Computed values

With rSCAN, we obtain for KRbLi2I4 (space group Amm2) an atomic volume of 39 Å^3/atom.
Calculations on K$_{3}$InBr$_{4}$ (space group I4/mmm) (+2.4% equibiaxial strain in (001)) with DFT-LDA yield an atomic volume of 34 Å^3/atom.
With HSE, we obtain for MgSeO4 (space group I-4) (remark: doubtful: it includes the strain energy of another functional's geometry) a relative total energy (Cmcm phase taken as zero) of 23.51 meV/atom.
Experimentally, unstrained MnFeB2 (alloy, Pnma) has a saturation moment per atom of 0.6816 μB (magnetometry). With DFT-LDA, we obtain for MnFeB$_{2}$ (space group Amm2) (+4.5% equibiaxial strain in (001)) a net magnetic moment μ of 0.8 μB per atom.
With r²SCAN, we obtain for MgZnSe$_{2}$ (space group R$\bar{3}$m) a m$_{e}$* of 0.23 mₑ.
With DFT-LDA, we obtain for InAl$_{3}$O$_{6}$ (space group Cm) an atomic volume of 10 Å^3/atom.
With HSE, we obtain for BeCdSSe (space group Pmc2$_{1}$) a calculated minimum direct band gap of 2.993 eV.
Calculations on Cs$_{2}$SN$_{2}$ (space group R$\bar{3}$m) with PET-MAD-S 1.6+D3(BJ) (machine-learned potential) yield a bulk modulus B$_{0}$ of 16 GPa.
With RPA@r2SCAN, we obtain for Li$_{2}$Ca$_{4}$PNSe$_{2}$ (space group I4/mmm) an enthalpy of formation of -1.3 eV atom⁻¹.
Calculations on CaBi2S4 (space group R-3m) with DFT-LDA yield a C$_{13}$ of 30.03 GPa, a C$_{33}$ of 57.90 GPa, a C$_{44}$ of 34.26 GPa and a Poisson's ratio from the Hill-averaged bulk and shear moduli of 0.241.
Calculations on SrCaPt$_{2}$Ga$_{2}$ (space group P$\bar{3}$m1) with vdW-DF yield a density of states within about 0.2 eV of the Fermi energy of 0.565 states/eV per atom.
With mBEEF, we obtain for K$_{3}$RbSeTe (space group R3m) a ΔE$_{mix}$ vs. R$\bar{3}$m Rb$_{4}$SeTe and R$\bar{3}$m K$_{4}$SeTe of 1.004 meV/atom.